Simulation summary

Task: estimate the r2SCAN meta-GGA result for the Mo-Ru compound MoRu5 (space group Cmmm) (at 3 gigapascals).
Answer: reflectance at 589 nm 70.94 %, refractive index at 589 nm 3.675, extinction coefficient at 589 nm 5.361, refractive index at 193 nm 0.754 and extinction coefficient at 193 nm 2.643

Q: What does SevenNet-0 (machine-learned potential) give for calcium platinum antimonide (CaPtSb2) (space group P4/nmm) (remark: without LO-TO splitting)?
A: The top optical phonon is 148 cm⁻¹.

Task: estimate the DFT (PBEsol) result for the Rh-Co-Ni compound Rh3Co4Ni (space group Pm).
Answer: lattice constant a 5.128 Å, lattice constant b 2.582 Å, lattice constant c 7.095 Å, density 10.66 g/cm³, mean distance to the nearest neighbour 2.458 Å and β of the conventional cell 90.08 °

Task: estimate the r2SCAN meta-GGA result for Hf3Ti3CoSb2 (space group P-62m).
Answer: density of states within about 0.2 eV of the Fermi level 0.674 states/eV per atom, shear modulus (Hill average) 71.83 GPa, Young's modulus (Hill average) 182.1 GPa, elastic constant C11 234.1 GPa, elastic constant C12 104.9 GPa and elastic constant C13 75.96 GPa

Task: estimate the DFT (PBEsol) result for calcium zinc bismuth antimonide (CaZnBiSb) (space group I4/mmm).
Answer: calculated band gap 0.00 eV

In experiments on Cs2NaYbCl6 (Fm-3m), the optical gap is 4.12 eV (nanostructure, UV-vis absorption).
Q: What does r2SCAN meta-GGA give for Cs2NaYbCl6 (space group Fm-3m) (-1.2% biaxial strain in the (001) plane) (remark: 4f levels left out)?
A: The calculated band gap is 5.95 eV.

Task: estimate the r2SCAN meta-GGA result for CsPH (space group C2/m).
Answer: mean electron mass 0.75 electron masses

Task: estimate the PBEsol+DMFT result for silver lithium molybdenum oxide (Ag2Li2MoO4) (space group C2/m).
Answer: largest lasting moment of a d shell in the paramagnet 0.114 μB, largest instantaneous moment of a d shell 1.581 μB and mass enhancement of the quasiparticles 1.108

Task: estimate the MN15 result for scandium aluminum gallium nitride (Sc3AlGaN5) (space group Imm2).
Answer: calculated smallest direct gap 3.878 eV

Task: estimate the r2SCAN meta-GGA result for palladium nickel germanide (PdNiGe2) (space group P21/m) ([001] axis strained uniaxially by -3.6%) (remark: doubtful).
Answer: energy relative to the unstrained cell 7.406 meV/atom

Task: estimate the MACE-MPA-0 (machine-learned potential) result for Pb4TaNbO9 (space group P3c1).
Answer: elastic constant C44 19.31 GPa, Poisson's ratio (Hill average) 0.329, longitudinal speed of sound in a polycrystal 2.935 km/s, transverse speed of sound in a polycrystal 1.482 km/s and elastic Debye temperature 192.4 K

Q: What does r²SCAN+rVV10 give for IrTeBr (space group P3m1)?
A: The hole mass (harmonic mean over directions) is 0.929 m_e, the shear modulus (Hill average) is 18.64 GPa, the Young's modulus (Hill average) is 47.54 GPa, the elastic constant C11 is 118.2 GPa and the elastic constant C12 is 39.12 GPa.

Q: What does mTASK give for magnesium tungsten oxide (Mg2WO5) (space group Cmcm)?
A: The onset of strong absorption (10 per μm) is 4.451 eV, the reflectance at 589 nm is 10.78 %, the refractive index at 589 nm is 1.978, the extinction coefficient at 589 nm is 0.000, the refractive index at 193 nm is 1.285 and the extinction coefficient at 193 nm is 1.097.

Task: estimate the r2SCAN meta-GGA result for Ba2Al7Sn (space group P-4m2) (on the lattice of Ba2Ga7Sn).
Answer: mean distance to the nearest neighbour 2.834 Å and mean distance from the Al site to its first shell of neighbours 2.705 Å

Task: estimate the DFT (PBEsol) result for the Cu-Ni-Ag-In compound CuNiAgIn (space group Pmm2) (at the lattice parameters of CuAuAgIn).
Answer: density of states within about 0.2 eV of the Fermi level 0.509 states/eV per atom

Task: estimate the PET-OMat-S (machine-learned potential) result for lead tin cadmium telluride (Pb3SnCd2Te6) (space group P3m1).
Answer: volume 32.8 Å³ per atom

Task: estimate the HISS+SOC result for LuCuO2 (space group R-3m).
Answer: calculated smallest direct gap 4.659 eV

Task: estimate the HSE06 hybrid DFT result for the Mg-Ti-Ag compound MgTiAg4 (space group Cmmm) ([100] axis strained uniaxially by +0.75%).
Answer: calculated band gap 0.00 eV

Task: estimate the PET-MAD-S 1.6 (machine-learned potential) result for magnesium lanthanum tantalum oxide (Mg2LaTaO6) (space group R-3) ([11-20] axis strained uniaxially by +2%).
Answer: energy relative to the unstrained cell 3.458 meV/atom and uniaxial stress, positive in tension 4.334 GPa

In the lab, unstrained Ta2Ge (phase not stated) shows a band gap of 0 eV (a metal, no gap).
Task: estimate the HSE06 hybrid DFT result for Ta2Ge (space group I4/mmm) (on the lattice of Ta2Sn).
Answer: calculated band gap 0.00 eV

Task: estimate the ωB97X result for CuAg2PO4 (space group P1) ([001] axis strained uniaxially by -1.6%).
Answer: calculated smallest direct gap 7.154 eV

Task: estimate the DFT-LDA result for Pt4SSe6Te (space group P3m1).
Answer: density of states within about 0.4 eV of the Fermi level 0.294 states/eV per atom

Task: estimate the HSE06 hybrid DFT result for Cd5PbS4Se2 (space group P3m1).
Answer: calculated smallest direct gap 1.620 eV

Q: What does r²SCAN+rVV10 give for ludlockite Fe4PbAs10O22 ((001) plane strained biaxially by +1%, remaining dimensions unchanged) (remark: not the ground state)?
A: The net moment is 0.54 μB per atom.

Q: What does r2SCAN meta-GGA give for rubidium lithium gold hydride (Rb2LiAuH6) (space group I4/mmm) ([100] axis strained uniaxially by -1%)?
A: The volume is 15.8 Å³ per atom.

Q: What does PET-OMat-S (machine-learned potential) give for Ti2ReGa2 (space group P4/mbm)?
A: The energy of formation is -0.38 eV per atom.

Task: estimate the HSE06 hybrid DFT result for TiNb2Ru4Al (space group R-3m) (R-3m order with 50% unlike pairs) (remark: doubtful: it includes the strain energy of another functional's geometry).
Answer: energy of formation -0.79 eV per atom

Q: What does r2SCAN meta-GGA give for CaZn5O6 (space group P3m1)?
A: The mean electron mass is 0.24 electron masses.

Task: estimate the DFT (PBEsol) result for strontium osmium iron oxide (SrOsFeO6) (space group P-31m) (remark: not the ground state).
Answer: spin polarisation near the Fermi level -22.76 % and largest spin moment on one atom 2.158 μB

Q: What does r2SCAN meta-GGA give for wurtz-kesterite ZnAg2SiS4 (ε = +1.5% along [001], all other strain components zero)?
A: The mean electron mass is 0.22 electron masses.

Task: estimate the DFT (PBEsol) result for Cd4SSe2Te (space group I-42m).
Answer: energy of formation -0.53 eV per atom

Task: estimate the MACE-MPA-0 (machine-learned potential) result for barium ruthenium mercury oxide (Ba2RuHgO6) (space group Fm-3m) (remark: without LO-TO splitting).
Answer: top optical phonon 672 cm⁻¹